DFT results

Crystal, Space group, System, Theory, Result, lab value
CuInS3Ti, "Cmcm, No. 63", elements: metals, r2SCAN meta-GGA, minimum site-exchange energy of two unlike atoms 1.29 eV, -
CrSe2, "Fd-3m, No. 227", -, r2SCAN+rVV10, enthalpy of formation -0.62 eV per atom, -
BaO2Zn, "P3_121, No. 152", "ion: H, by: interstitial, directions: 3", a learned potential (on structures that it relaxed and DFT didn't), MLIP hydrogen interstitial migration energy for three-dimensional diffusion 0.57 eV, -
RaSi2S5, Fd-3m, -, r2SCAN meta-GGA, incompressibility 31 GPa, -
Nb2Se, P4/nmm, -, r2SCAN meta-GGA, density ρ 7.48 g/cm^3; cohesive energy (E_coh) 5.75 eV per atom; electronic DOS g(EF) 0.653 per eV per atom, -
AlNbO3, "P-62m, No. 189", -, r2SCAN meta-GGA, magnetic moment 0.00 Bohr magnetons per atom, -
AlGeSiTe3Zr3, "Pmn2_1, No. 31", -, r2SCAN+rVV10, magnetic moment 0.00 Bohr magnetons per atom, -
RuSn2Zr6, "P-62m, No. 189", -, r2SCAN meta-GGA, magnetic moment 0.00 Bohr magnetons per atom, -
Ba2Si4Sr, "P4_2/mnm, No. 136", -, r2SCAN meta-GGA, enthalpy of formation -0.49 eV per atom, -
Be2GeN4Si, "Pmc2_1, No. 26", -, r2SCAN meta-GGA, G-modulus 173 GPa; Young's modulus of elasticity 413 GPa, -
ScFeGe2, Pbam, -, r2SCAN meta-GGA, incompressibility 106 GPa, -
Bi2O7Zr2, "Fd-3m, No. 227", -, HSEsol, computed VBM–CBM gap 3.91 eV, "Bi2O7Zr2 (defect fluorite, Fm-3m): band gap 2.27 eV (powder, UV-Vis-NIR diffuse reflectance)"